Calculations on RbKPb2Cl6 (rubidium potassium lead chloride) (P4/mmm) with MACE-MPA-0 (machine-learned potential) yield an energy of formation of -1.56 eV/atom.

With DFT-r2SCAN, we obtain for PtTiMo2Te8 (platinum titanium molybdenum telluride) (Pmm2) (remark: doubtful: it includes the strain energy of another functional's geometry) an energy of formation of -0.27 eV/atom.

Calculations on rock-salt TaC (Fm-3m) with DFT (LDA) yield an energy of formation of -0.68 eV/atom. As measured, it has a formation enthalpy of -144.1 kJ/mol (compiled thermochemical value).

Calculations on Fe13Ni3 (P4/mmm) with PET-OMat-S (machine-learned potential) yield an energy of formation of 0.02 eV/atom.

Calculations on AuZn3 (P-6m2) with AM05 yield an energy of formation of -0.08 eV/atom. As measured, AuZn3 (Pm-3n) has a formation enthalpy of -93.8 kJ/mol (298 K).

With revPBE, we obtain for GaCN2 (P63/mmc) (remark: doubtful: it includes the strain energy of another functional's geometry) an energy of formation of 0.25 eV/atom.

With PBEsol+D4, we obtain for Au2BiCl (gold bismuth chloride) (R3m) (remark: doubtful: it relaxed to a cell whose proportions differ from the given one's by over 8%) an energy of formation of 0.16 eV/atom.

Calculations on TaNb3C4 (tantalum niobium carbide) (Imm2) with MACE-MPA-0 (machine-learned potential) yield an energy of formation of -0.21 eV/atom.

With DFT-PBEsol, we obtain for Pb3SnTi2O9 (lead tin titanium oxide) (Pm) an energy of formation of -2.10 eV/atom.

With DFT (LDA), we obtain for PbGe15 (lead germanide) (P3m1) an energy of formation of 0.06 eV/atom.

With BLYP, we obtain for CuAlC2O6 (R-3) an energy of formation of -1.62 eV/atom.

With DFT (LDA), we obtain for SnGeSeTe (P4mm) an energy of formation of -0.20 eV/atom.